Calculated properties

formula	space group	case	method	remark	result	measured
L12 Fe3Pt	No. 221	-	PBE	-	density of states N(E) averaged over approximately EF ± 0.2 eV 1.120 states/eV per atom; average Fermi velocity 3.084 10⁵ m/s; spin polarization near EF -62.64 %; maximum spin magnetic moment on a single atom 2.727 μB	ordered moment 2.7 μB (for Fe)
orthorhombic Nb4SiTe4	No. 55	sheet, N = 2 layers	HSE06	doubtful: the step to a band edge, which was taken from another method's bands, may not hold here	calculated band gap 0.22 eV	-
MnP-type MoAs	Pnma	(001) surface, 6.4 Å film	PBE	-	work function φ 4.62 eV	-
WMoSe4	-	sheet	PBEsol	-	ionization potential 5.25 eV	-
triclinic TaNb2WO8	No. 2	-	PBE	-	calculated band gap 0.00 eV	-
orthorhombic FeCoB2 (100)	No. 31	7.5 Å thick layer	PBEsol	-	specific surface energy 3.41 J/m2	-
NbRu2Al	Fm-3m	neutral Ru-on-Al antisite, 32-atom cell, from the pure elements	r²SCAN	-	formation enthalpy 3.77 eV	-
monoclinic TiGeO4 (001)	No. 14	7.4 Å thick layer	optB88-vdW	-	calculated band gap 1.88 eV	-
tetragonal In2GaSb3 (100)	No. 119	9.2 Å thick layer	PBE	-	mean distance to the closest neighbouring atom 2.773 Å; film thickness t from the outermost nuclear positions 7.545 Å; shortest interatomic distance d_min 2.677 Å	-
rhombohedral HgZnS2 (11-20)	No. 160	7.9 Å thick layer	HSE06@PBE	-	electron affinity 4.23 eV	-
double perovskite Cs2AgSbCl6	Fm-3m	-	PBE	-	static εr 14.8	-
CuAu-ordered Ga2PAs	P-4m2	under +1% of biaxial strain in the (001) plane	r²SCAN	-	calculated largest energy gap near the Fermi level 1.203 eV; calculated E_LUMO − E_HOMO 1.203 eV	unstrained Ga2PAs (alloy, F-43m): band gap 2.0 eV (300 K)